First-principles data

formula & symmetry & system & theory & remark & result & observed \\
\hline
CoAg4Sn & C2/m & - & PET-OMat-S (machine-learned potential) & without LO-TO splitting & ω$_{max}$(Γ) 173 1/cm & - \\
AuLaMgGe$_2$ & No. 119 & - & r²SCAN & - & intrinsic resistivity at 300 K 94.5 μΩ-cm & - \\
Y6Co4NiPd & I4/mmm & +2.4% uniaxial strain along [100] & GGA-PBEsol & - & volume per atom 18.7 Å3/atom & - \\
Zr$_2$Y$_4$CN$_5$ & No. 12 & - & BEEF-vdW & - & volume per atom 14.1 Å3/atom & - \\
TaLu$_2$YO$_7$ & No. 63 & - & GGA-PBEsol & - & CBM effective mass 1.09 mₑ & - \\
hexagonal diamond Si & P63/mmc & - & GGA-PBEsol & - & volume per atom 20.1 Å3/atom & Si (Fd-3m): volume = 20.02 Å³/atom (diffraction) \\
Si2Al & P4/mmm & - & SOGGA & - & density of states within about 0.2 eV of the Fermi energy 0.388 states/eV per atom; mean magnitude of the group velocity on the Fermi surface 10.22 10⁵ m/s; ħω_p (directional average) 11.05 eV; free-carrier plasma energy in the ab plane 11.07 eV; Drude plasma energy ħω_p along the c axis 11.02 eV; direction-averaged ρλ 5.503 10⁻¹⁶ Ω m² & - \\
Ag$_4$SiGeSe$_5$S & No. 8 & - & r²SCAN & - & ρ$_{calc}$ 5.444 g cm⁻³; avg. NN distance r$_{NN}$ 2.385 angstrom; lattice parameter a 7.342 angstrom; cell parameter along the b axis 12.11 angstrom; c 7.358 angstrom; angle β between the conventional lattice vectors a and c 116.6 degrees & - \\
Ge7C9 & P3m1 & - & GGA-PBEsol & - & bulk elastic modulus 183 GPa & - \\
Mn$_4$ZrSc & No. 216 & - & rev-vdW-DF2+SOC & - & net magnetic moment μ 0.31 μB/atom & - \\
PtPdRu$_2$O$_8$ & No. 71 & - & SevenNet-0 (machine-learned potential) & - & formation energy per atom -0.75 eV per atom & - \\
MgP$_2$ & No. 98 & in the MgAs$_2$ lattice & HSE & - & theoretical bandgap energy 1.77 eV & - \\